DFT results

r2SCAN+D3(BJ) predicts that Si2H6O2S (No. 63) has a computed smallest direct gap of 3.769 eV. MACE-MPA-0 (machine-learned potential) predicts that YAgCuSn (F-43m) has a formation energy of -0.3 eV per atom. DFT-PBEsol predicts that Mn4PdAl5 (No. 123) has a formation energy of -0.4 eV per atom. r2SCAN-L gives NbRh5 (No. 65) (biaxially strained by -2.4% in the (010) plane) a computed band gap of 0.0 eV. PET-OMat-S (machine-learned potential) gives Cu2NiSn (No. 129) an elastic constant C44 of 56.63 GPa, a Poisson's ratio (Hill average) of 0.381, a longitudinal speed of sound in a polycrystal of 4.326 km/s, a transverse speed of sound in a polycrystal of 1.894 km/s and an elastic Debye temperature of 264.9 K. DFT-PBEsol predicts that CrB-type manganese monoboride (biaxially strained by +3% in the (001) plane) has a volume of 8 Å³ per atom. In the lab, unstrained MnB (Pnma) shows a volume of 8.59 Å³/atom (300 K, diffraction). CHGNet 0.3.0 (machine-learned potential) predicts that vanadium(II) sulfide (VS) (No. 62) (biaxially strained by -2.4% in the (010) plane) has an energy relative to the unstrained cell of 9.926 meV/atom and a mean in-plane stress, positive in tension of -4.211 GPa. HISS predicts that MgErCu2 (No. 225) (remark: not the ground state) has a computed band gap of 0.0 eV. PET-OMat-S (machine-learned potential) predicts that VCr (No. 74) has a bulk modulus of 209 GPa. DFT (LDA) gives AgInBi (R3m) (remark: doubtful) a mean Fermi velocity of 9.874 10⁵ m/s. DFT-HSE06 gives stannite CuMn2InSe4 (uniaxial strain ε = -1% along [110]) a net magnetic moment of 0.0 μB per atom. PET-OMat-S (machine-learned potential) predicts that LiNbRuSi (F-43m) has a volume of 14 Å³ per atom. r2SCAN50 predicts that Cs2InCrCl6 (No. 225) (remark: not the ground state) has a net magnetic moment of 0.3 μB per atom. PET-OMat-S (machine-learned potential) gives Ga4AlB3As8 (No. 25) a lowest optical phonon at the zone centre (negative if imaginary) of 51.92 cm⁻¹. optB86b-vdW gives TaPd7 (No. 139) (biaxially strained by +3% in the (110) plane) a computed band gap of 0.0 eV. MS2 gives MnCu4Hg5 (No. 123) a density of states within about 0.2 eV of the Fermi level of 0.302 states/eV per atom, a spin polarisation near the Fermi level of -12.29 % and a largest spin moment on one atom of 4.040 μB. HSE06+D3 predicts that W3S2Se2Te2 (No. 156) has a mean electron effective mass of 0.56 electron masses. DFT-r2SCAN predicts that Mg4ZnSe5 (No. 166) has a mean electron effective mass of 0.30 electron masses. DFT-PBEsol gives AlGaN2 (No. 156) (ordered P3m1 structure with 38% unlike-atom pairs) a formation energy of -1.1 eV per atom. DFT-PBEsol gives K4ThO4 (C2/m) a static dielectric constant of 10. PET-OMat-S (machine-learned potential) predicts that La2Pd (Pnma) has a bulk modulus of 41 GPa. DFT-r2SCAN gives Pd3NiSn2Sb6 (No. 148) (biaxially strained by +1% in the (10-10) plane) a lattice constant c of 11.27 Å, a density of 8.171 g/cm³, a mean distance to the nearest neighbour of 2.634 Å, a shortest distance from Sn to its first shell of neighbours of 2.671 Å, a longest distance from Sn to its first shell of neighbours of 2.887 Å and a strain normal to the (10-10) plane of -1.270 %. DFT-r2SCAN predicts that Ga3BNAs3 (No. 8) has a volume of 18 Å³ per atom. HSEsol+SOC predicts that NiCuGaAl (F-43m) has a computed band gap of 0.0 eV.